With SevenNet-l3i5 (machine-learned potential), we obtain for TaMoN [P3m1, trigonal] a volume of 13 Å³ per atom. Measurements on TaMoN (P4/nmm) find a volume of 12.34 Å³/atom (diffraction). With GGA-PBEsol, we obtain for wurtzite CuCl [P6$_3$mc, hexagonal] a volume of 18 Å³ per atom. In experiments on CuCl (P63mc), the volume is 21.25 Å³/atom (diffraction). With r²SCAN, we obtain for FeZn2As2O8 [P21/c] a largest spin moment on one atom of 3.680 μB. Calculations on Cu$_2$InAlO$_4$ [P-3m1, trigonal] with LDA+U (remark: without LO-TO splitting) yield a top optical phonon of 773 cm⁻¹. With GGA-PBEsol, we obtain for Hf$_5$C$_4$N [R-3m, rhombohedral] ((0001) biaxial strain, ε = +3.6%) a density of states within about 0.2 eV of the Fermi level of 0.148 states/eV per atom, an energy relative to the unstrained cell of 51.49 meV/atom and a mean in-plane stress, positive in tension of 18.11 GPa. Calculations on MgZn$_2$HgSe$_4$ [Pmm2, orthorhombic] ((001) biaxial strain, ε = -1%) with WC yield a computed band gap of 0.5 eV. Calculations on α-GeTe ((0001) biaxial strain, ε = -1%) with r²SCAN yield a computed band gap of 0.3 eV. Experiment gives unstrained GeTe (R3m) an optical gap of 0.5 eV. Calculations on CuPt-ordered In$_2$PAs with GGA-PBEsol yield an energy relative to the P3m1 structure of -6.41 meV/atom.